First-principles data

crystal & symmetry & system & expt. & theory & remark & result \\
\hline
Ti₂InN & No. 194 & - & - & MACE-MPA-0 (machine-learned potential) & - & average volume per atom 14.6 Å^3/atom \\
MgCdO₂ & No. 129 & - & - & r²SCAN+rVV10 & - & mean density of states in a window of roughly ±0.2 eV centred on E_F 0.092 states/eV per atom \\
1T-TiSe₂ & - & - & - & r²SCAN+D3(BJ) & - & mean density of states in a window of roughly ±0.2 eV centred on E_F 0.204 states/eV per atom; mean Fermi speed 3.470 10⁵ m/s \\
PbO & - & sheet & - & DFT (PBEsol) & - & electron affinity (EA) 2.07 eV \\
MgZn3Se4 & R3m & - & - & SevenNet-0 (machine-learned potential) & - & average volume per atom 24.4 Å^3/atom \\
Al₃S₄ & No. 227 & +1.12% shear, axes [001] and [110] & - & DFT (PBEsol) & - & average nearest-neighbor distance 2.329 angstrom; shortest Al–neighbor distance in the first coordination shell 2.290 angstrom; longest Al bond length in the first coordination shell 2.431 angstrom \\
FeAl & Pm-3m & +2% uniaxial strain along [001], other dimensions held & - & DFT (PBEsol) & without LO-TO splitting & highest-frequency Γ mode without LO–TO splitting 350 cm^-1 \\
TaAlO₄ & No. 12 & - & volume 11.73 Å³/atom (diffraction) & DFT (PBEsol) & - & average volume per atom 11.8 Å^3/atom \\